Computed values

With sX-LDA, we obtain for monoclinic Ga3AlB4N8 in Pm a calculated maximum bandgap in the neighbourhood of the Fermi energy of 1.528 eV and a calculated electronic gap between occupied and empty levels of 1.528 eV.
Calculations on tetragonal Rb3PdF5 in P4/mbm with SCAN0 yield a calculated maximum bandgap in the neighbourhood of the Fermi energy of 5.894 eV and a calculated electronic gap between occupied and empty levels of 5.894 eV.
In experiments on undoped Ge0.8Si0.2 (diamond, random alloy, Fd-3m), the band gap is 0.85 eV (300 K). Calculations on a neutral Si-on-Ge antisite (site 3 of 4) in Ge4Si in C2/m (30-atom cell) with HSE06@PBE yield a calculated maximum bandgap in the neighbourhood of the Fermi energy of 0.960 eV and a calculated electronic gap between occupied and empty levels of 0.960 eV.
With DSH, we obtain for chlorine on the bromine site (4-fold site) in orthorhombic ytterbium(II) bromide (YbBr2) in Pbca (1-in-16 replacement) (remark: 4f levels left out) a calculated maximum bandgap in the neighbourhood of the Fermi energy of 6.518 eV and a calculated electronic gap between occupied and empty levels of 6.518 eV.
With GGA-PBEsol, we obtain for chromium on the manganese site in tetragonal manganese sulfide (MnS) in I-4m2 (1-in-16 replacement) (remark: doubtful: the run may have ended in a false, metastable or unconverged electronic or spin state) a calculated maximum bandgap in the neighbourhood of the Fermi energy of 0.336 eV and a calculated electronic gap between occupied and empty levels of 0.000 eV.
Calculations on a neutral lanthanum interstitial in orthorhombic La2OS2 in Ibam (supercell of 30 atoms) with HSE yield a calculated maximum bandgap in the neighbourhood of the Fermi energy of 1.740 eV and a calculated electronic gap between occupied and empty levels of 0.000 eV.
With SOGGA11, we obtain for a neutral oxygen vacancy (3-fold site) in rhombohedral BaNiSe2O8 in R-3 (supercell of 36 atoms) (remark: doubtful) a calculated maximum bandgap in the neighbourhood of the Fermi energy of 1.237 eV.
With CAM-B3LYP, we obtain for a neutral Sn-on-Si antisite (site 3 of 4) in SnSi7Ge8 in Amm2 (48-atom cell) a calculated maximum bandgap in the neighbourhood of the Fermi energy of 3.625 eV and a calculated electronic gap between occupied and empty levels of 3.625 eV.
Calculations on orthorhombic CaMg2MnSe4 in Fmmm with PBEsol+U yield a calculated maximum bandgap in the neighbourhood of the Fermi energy of 1.446 eV and a calculated electronic gap between occupied and empty levels of 1.446 eV.
In the lab, undoped Cu2ZnGeS4 (I-4) shows a band gap of 2.07 eV (300 K, optical transmission). With RS-DDH, we obtain for silver on the copper site (site 1 of 2) in kesterite copper zinc germanium sulfide in I-4 (1-in-8 replacement) a calculated maximum bandgap in the neighbourhood of the Fermi energy of 1.611 eV and a calculated electronic gap between occupied and empty levels of 1.611 eV.
Experiment gives undoped TiO2 (anatase, I41/amd) a band gap of 3.2 eV (bulk). With GFN1-xTB (tight binding), we obtain for Ge substituting for Ti in ramsdellite TiO2 in Pnma (1 in 8) a calculated maximum bandgap in the neighbourhood of the Fermi energy of 2.041 eV and a calculated electronic gap between occupied and empty levels of 2.041 eV.
With r²SCAN+D3(BJ)-ATM, we obtain for a neutral oxygen vacancy (site 4 of 5) in monoclinic La2BiO5 in C2 (supercell of 32 atoms) a calculated maximum bandgap in the neighbourhood of the Fermi energy of 1.677 eV and a calculated electronic gap between occupied and empty levels of 1.677 eV.
Calculations on a neutral nitrogen vacancy (site 4 of 4) in monoclinic Ba2NbN3 in C2/c (supercell of 24 atoms) with r²SCAN+D3(BJ)-ATM yield a calculated maximum bandgap in the neighbourhood of the Fermi energy of 0.962 eV and a calculated electronic gap between occupied and empty levels of 0.000 eV.
Measurements on undoped As2Te3 (C2/m) find a band gap of 1.0 eV (298 K). Calculations on Si substituting for Te (3-fold site) in β-As2Te3 in R-3m (1 in 21) with r²SCANh (remark: doubtful) yield a calculated maximum bandgap in the neighbourhood of the Fermi energy of 0.292 eV and a calculated electronic gap between occupied and empty levels of 0.292 eV.
Calculations on a neutral selenium vacancy (site 4 of 4) in monoclinic MgZn4Se4Te in Cm (supercell of 30 atoms) with vdW-DF-cx yield a calculated maximum bandgap in the neighbourhood of the Fermi energy of 1.831 eV and a calculated electronic gap between occupied and empty levels of 1.831 eV.
In the lab, GaAlO3 (alloy, R-3c) shows a band gap of 6.45 eV (film, XPS energy-loss onset). With HSE, we obtain for nitrogen on the oxygen site (site 1 of 9) in monoclinic GaAlO3 in Cm (1-in-27 replacement) a calculated maximum bandgap in the neighbourhood of the Fermi energy of 3.380 eV, a calculated electronic gap between occupied and empty levels of 3.380 eV, a cell spin magnetic moment of 1 μB and a maximum site-projected spin moment of 0.654 μB.